Calculated properties

HSE06@PBE gives BiI3 (C2/m) a theoretical smallest direct gap of 2.936 eV. As measured, BiI3 (R-3) has a smallest direct gap of 1.96 eV (single crystal, spectroscopic ellipsometry).
HSE06@PBE predicts that trigonal Al3GaN4 (P3m1, no. 156) (at 1.5 gigapascals) has a theoretical smallest direct gap of 4.523 eV. When Al3GaN4 (alloy, P63mc) is measured, the band gap is 5.2 eV (film, doped, 295 K, photoluminescence).
vdW-DF-cx predicts that orthorhombic CoCuFePd (Pmmm, no. 47) has a volume of 12.2 Å³/atom.
PBEsol predicts that rhombohedral In2STe (R-3m, no. 166) has a density of states within about 0.2 eV of the Fermi level of 0.517 states/eV per atom and a mean Fermi velocity of 6.943 10⁵ m/s.
PBEsol predicts that Sr2Nb2O7 (Cmc21) (-1.5% biaxial strain in the (100) plane, other dimensions held) has an energy relative to the unstrained cell of 4.713 meV/atom and a mean in-plane stress, positive in tension of -3.378 GPa.
r2SCAN gives rhombohedral Ge3Si7Sn4 (R3m, no. 160) (at 1.5 gigapascals) a lattice constant a of 4.058 Å, a lattice constant c of 70.66 Å, a density of 4.397 g/cm³, a mean distance to the nearest neighbour of 2.455 Å, a shortest distance from Si to its first shell of neighbours of 2.349 Å and a longest distance from Si to its first shell of neighbours of 2.572 Å.
PBE gives cubic BaCaHfO6Ti (F-43m, no. 216) a mean electronic relative permittivity of 5.359.
PBEsol gives 3R-copper indium oxide a bulk modulus of 135 GPa.
LDA gives orthorhombic GeO6Pb2Zr (Pmm2, no. 25) (remark: doubtful: it includes the strain energy of another functional's geometry) an energy of formation of -2.29 eV/atom.
LDA predicts that tetragonal Hg2STe (P-4m2, no. 115) has a bulk modulus of 54 GPa.
revPBE+D3(BJ) gives monoclinic CdSb4 (P21/c, no. 14) a density of states within about 0.2 eV of the Fermi level of 0.083 states/eV per atom.
PBE+D3(BJ)-ATM predicts that hexagonal gallium mononitride (GaN) (P63/mmc, no. 194) has a lowest optical phonon at the zone centre (negative if imaginary) of -354.6 cm⁻¹, a mean electronic relative permittivity of 6.550 and a long-wavelength refractive index (mean over directions) of 2.559. Experiment gives GaN (P63mc) an electronic permittivity of 5.3 and a refractive index of 2.33.